DFT results

Crystal, Space group, System, Functional, Remark, Result, experimental value
MoReS2Te2, No. 44, "(110) surface plane, thickness t = 5.0 Å", PET-OMat-S (machine-learned potential), -, E_surf 0.55 J/m2, -
In3Ga2P3As2, Imm2, "neutral Ga vacancy (next to 4 P), 30-atom cell", GGA-PBEsol, -, calculated largest gap near E_F 0.501 eV; calculated ε(lowest unoccupied) − ε(highest occupied) 0.000 eV, -
CGeSi2, No. 8, -, GGA-PBEsol, -, lattice parameter along the a axis 11.41 angstrom; unit cell dimension b 3.401 angstrom; cell length c 6.188 angstrom; lattice angle β of the conventional cell 99.55 degrees, -
In4Sb3As, P-43m, "neutral In vacancy, 32-atom cell", DFT-LDA, "doubtful: the moment doesn't fit the electron count, so bands are partly filled on this k-mesh", total spin moment per cell 0.802 μB; maximum atom-resolved spin moment 0.105 μB, -
CNTa2, No. 156, "ε_biaxial = -3%, strain plane (0001)", DFT-LDA, -, density of states N(E) averaged over approximately E_F ± 0.4 eV 0.526 states/eV per atom, -
NbSe8Ta, No. 89, -, GGA-PBE, -, ΔH_f -0.53 eV per atom, -
CdCsSe3Y, No. 63, -, r2SCAN meta-GGA, -, calculated largest gap near E_F 2.682 eV; calculated ε(lowest unoccupied) − ε(highest occupied) 2.682 eV, "optical gap = 2.54 eV (for light along the 11.1 Å axis, at an unstated temperature, by optical absorption, on a single crystal)"
InAl3As4, I4/mmm, "(100) surface, 13.4 Å film", DFT-LDA, -, density of states N(E) averaged over approximately E_F ± 0.2 eV 0.533 states/eV per atom, -
BaO6Ru2Sr, No. 44, "neutral vacant O site (site 1 of 3), 30-atom cell, μ_i = μ_i(pure element)", r2SCAN meta-GGA, doubtful: it includes the strain energy of another functional's geometry, formation energy 3.76 eV, -
Al4As3P, No. 25, "Pb incorporated on the Al sublattice (next to 4 As), 1 in every 16 substituted", GGA-PBEsol, "doubtful: the moment doesn't fit the electron count, so bands are partly filled on this k-mesh", total spin moment per cell 0.781 μB; maximum atom-resolved spin moment 0.080 μB, -
GeSi, No. 166, "(11-20) surface plane, H-terminated 7.9 Å slab", HSE06@PBE, -, calculated lowest direct band-gap energy E_dir 1.814 eV, -
polar orthorhombic hafnium oxide, No. 29, -, HSE06@PBE, -, calculated lowest direct band-gap energy E_dir 6.584 eV, HfO2 (phase not stated): smallest direct gap = 5.9 eV